DFT results

At the r²SCAN level, SrHF (P4₂/mmc) shows a formation energy per atom of -2.4 eV atom⁻¹.
At the r²SCAN+rVV10 level, anorpiment (As₂S₃) shows a formation energy per atom of -0.2 eV atom⁻¹. Experimentally, As2S3 (orpiment, P21/c) has a formation enthalpy of -91.6 kJ/mol (298.15 K).
At the r²SCAN level, Sn₂Ni₆GeSi (P-6m2) shows a formation energy per atom of -0.3 eV atom⁻¹.
According to r²SCAN, PtK₂H₄ (P4₂/mnm) has a formation energy per atom of -0.5 eV atom⁻¹.
At the r²SCAN level, HAsO₂ (Cmm2) shows a formation energy per atom of -1.1 eV atom⁻¹.
At the r²SCAN level, Ni₅CoZr₂ (Amm2) shows a formation energy per atom of -0.4 eV atom⁻¹.
According to r²SCAN, Rh₃Sc₂Si₅ (C2/c) has a formation energy per atom of -0.9 eV atom⁻¹.
At the r²SCAN level, tysonite LaF₃ (P-3c1) shows a formation energy per atom of -4.5 eV atom⁻¹. Experimentally, it has a formation enthalpy of -1763.9 kJ/mol.
According to r²SCAN, Li2Ca2O3 (R-3m) has a formation energy per atom of -2.7 eV atom⁻¹.
According to r²SCAN+rVV10, Cu3VO4 (I-42m) has a formation energy per atom of -1.4 eV atom⁻¹.
At the r²SCAN level, Fe₂LuSiC (Cmcm) (no spin) shows a formation energy per atom of -0.4 eV atom⁻¹.
At the GGA-PBEsol level, Cu₂LaP₂ (I4/mmm) shows a formation energy per atom of -0.8 eV atom⁻¹.
According to r²SCAN, YNaO₂ (R-3m) has a formation energy per atom of -3.1 eV atom⁻¹.
At the r²SCAN level, Al₈Cu₄Zr (I4/mmm) shows a formation energy per atom of -0.3 eV atom⁻¹.
According to r²SCAN+U, MnBi₂O₆ (P312) has a formation energy per atom of -1.4 eV atom⁻¹.
At the r²SCAN level, α-AlLi₃H₆ shows a formation energy per atom of -0.3 eV atom⁻¹. As measured, it has a formation enthalpy of -311 kJ/mol (most negative of the experimental literature values in a review).